DFT results

Q: What does HSE06 give for Hf(CN2)2 in Pbcn?
A: The theoretical lowest direct bandgap is 3.86 eV and the theoretical electronic band gap Eg with SOC included is 3.86 eV.

Task: estimate the HSE06 result for CdZn2Te3 in Cc.
Answer: theoretical lowest direct bandgap 2.01 eV and theoretical electronic band gap Eg with SOC included 1.71 eV

Task: estimate the HSE06 result for CuFeN₆OC₅ in No. 107.
Answer: theoretical lowest direct bandgap 3.93 eV

Q: What does HSE06+D3 give for WZ GaAs?
A: The theoretical lowest direct bandgap is 1.52 eV, the theoretical electronic band gap Eg with SOC included is 1.39 eV, the density is 5.44 g/cm^3 and the signed distance to the hull of all other phases (positive above) is 13 meV per atom.
As measured, GaAs (F-43m) has a density of 5.3 g/cm³ (298 K). As measured, GaAs (zincblende, F-43m) has a band gap of 1.43 eV and a band gap of 1.5 eV.

Q: What does HSE06 give for Hg2CdSe3 in Cc?
A: The theoretical lowest direct bandgap is 0.35 eV and the theoretical electronic band gap Eg with SOC included is 0.22 eV.

Task: estimate the r2SCAN result for Pd₃Se₄ in No. 63.
Answer: theoretical lowest direct bandgap 0.52 eV and theoretical electronic band gap Eg with SOC included 0.11 eV

Q: What does HSE06 give for SnGeTe3 in P21/c?
A: The theoretical lowest direct bandgap is 0.89 eV and the theoretical electronic band gap Eg with SOC included is 0.85 eV.

Q: What does HSE06 give for AlCdAsSe in No. 160?
A: The theoretical lowest direct bandgap is 2.01 eV and the theoretical electronic band gap Eg with SOC included is 1.89 eV.

Task: estimate the HSE06 result for La₂Si₃O₉ in No. 176.
Answer: theoretical lowest direct bandgap 6.31 eV and theoretical electronic band gap Eg with SOC included 6.10 eV

Task: estimate the HSE06 result for AlCu₂BSe₄ in No. 82.
Answer: theoretical lowest direct bandgap 2.64 eV and theoretical electronic band gap Eg with SOC included 2.58 eV

Task: estimate the HSE06 result for SnInCuS₄ in No. 74.
Answer: theoretical lowest direct bandgap 1.53 eV
In experiments on SnInCuS4 (I-4), the band gap is 1.4 eV (nanostructure, UV-vis absorption).

Task: estimate the HSE06 result for elpasolite-type N₂H₈NaInF₆.
Answer: theoretical lowest direct bandgap 7.73 eV